Crystal, Case, Functional, Calculated minimum direct band gap [eV], experimental value
CdI2-type hafnium(IV) selenide, ε_biax = +1.6% in the (0001) plane, B3PW91, 2.503, "unstrained HfSe2 (1T, P-3m1): smallest direct gap 2.02 eV (reflectivity)"